Computed values

[r2SCAN+rVV10] KGaAl2SnP4 in R3m: shear modulus = 38 GPa, Young's modulus = 94 GPa
[isotropic Eliashberg theory in r2SCAN] rock-salt AlP in Fm-3m, spin-orbit: if heavy: superconducting temperature by isotropic Eliashberg theory = 10.6 K
[r2SCAN+U] MgMn(BO3)2 in R-3, temperature: 300 (remark: without scattering by spins): lattice thermal conductivity in its best direction at 300 K by the Boltzmann equation in r2SCAN+U = 26.84 W/(m K), mean lattice thermal conductivity with one isotope of each element at 300 K by the Boltzmann equation in r2SCAN+U = 23.56 W/(m K), lattice thermal conductivity along a at 300 K by the Boltzmann equation in r2SCAN+U = 26.84 W/(m K), lattice thermal conductivity along b at 300 K by the Boltzmann equation in r2SCAN+U = 26.84 W/(m K), lattice thermal conductivity along c at 300 K by the Boltzmann equation in r2SCAN+U = 15.27 W/(m K)
[r2SCAN with the gap of HSE06, with independent particles] Ge2TeSe in R-3m: film's extinction coefficient k at 193 nm = 1.10, film's refractive index n at 193 nm = 0.82
[Boltzmann transport at a constant relaxation time (r2SCAN's bands fitted to HSE06's, with spin-orbit coupling)] PbS in Cmcm, temperature: 300, bands: hse06, doping: 19: Seebeck coefficient with 10¹⁹ holes per cm³ at 300 K from the bands alone = 234 μV/K, conductivity mass with 10¹⁹ holes per cm³ at 300 K = 0.23 mₑ, complexity factor with 10¹⁹ holes per cm³ at 300 K = 4.2, peak power factor with holes at 300 K for 10 fs = 14.2 μW/(cm K²), peak power factor with holes at 300 K for 10 fs along the best axis = 25.6 μW/(cm K²), ratio of the best axis's peak power factor with holes at 300 K to the worst axis's at that doping = 18.0
[r²SCAN] (111)-oriented Ca4Nd2Pb2CO surface in P4/mmm: surface energy = 1.02 J/m²
[r²SCAN] KGaTe2 in I4/mcm: electronic permittivity = 6.88
[r²SCAN] CsRbGa2TaO5(AsO4) in Pm: shear modulus = 32 GPa, Young's modulus = 81 GPa
[r2SCAN+rVV10] ZnBeTe2 in P-4m2: lattice thermal conductivity in its best direction at 300 K by the Boltzmann equation in r2SCAN = 22.65 W/(m K)
[r²SCAN] TiGe2O6 in P-31m: calculated least direct gap = 2.89 eV
[r2SCAN+rVV10] Na3SnBi2 in Imma: shear modulus = 16 GPa, Young's modulus = 41 GPa
[HSE] PbBiCuTeSe2 in Pnma: net magnetic moment = 0.00 μB per atom
[Boltzmann equation in PET-MAD, on a structure that the potential relaxed and DFT didn't] ZnSnO2F2 in Cmmm, temperature: 300, grain: 20: mean lattice thermal conductivity in grains of 20 nm at 300 K by the Boltzmann equation in a learned potential = 4.94 W/(m K)
[r²SCAN] CrB-type CaSi: formation energy = -0.61 eV per atom [measured: formation enthalpy = -99.2 kJ/mol, or -0.514 eV per atom (give or take 0.023, at 298 K, from vapour pressures by Knudsen effusion)]
[r²SCAN] (101)-oriented NiP2 surface in Pnnm, spin polarization neglected: work function = 5.28 eV
[HSE] BeGeN2 in Pmc21: calculated least direct gap = 4.83 eV, calculated band gap with spin-orbit coupling = 4.83 eV, density = 4.99 g/cm³, energy above competing phases = -149 meV/atom
[r2SCAN, from the Fermi surface] PdSi2 in Fm-3m: mean plasma frequency = 5.98 eV
[r2SCAN+rVV10] Ag3TaS4 in Pnma: volume = 22.2 Å³ per atom
[r²SCAN] MnIr8 in I4/mmm: density = 20.87 g/cm³, energy above competing phases = 26 meV/atom, cohesive energy = 6.79 eV/atom, states at Fermi level = 0.71 per eV per atom
[r²SCAN] BeGa2O4 in I-42d: net magnetic moment = 0.00 μB per atom
[r²SCAN] (104)-oriented In16O17 surface in Amm2: surface energy = 0.69 J/m²
[r²SCAN] (10-10)-oriented Ni3Be2Si surface in P-3m1, spin polarization neglected: surface energy = 2.11 J/m²
[GGA-PBEsol] wurtzite FeN: formation energy = -0.16 eV per atom
[r2SCAN+rVV10] BaSe2 in C2221, temperature: 300: lattice thermal conductivity along c at 300 K by the Boltzmann equation in r2SCAN = 1.65 W/(m K)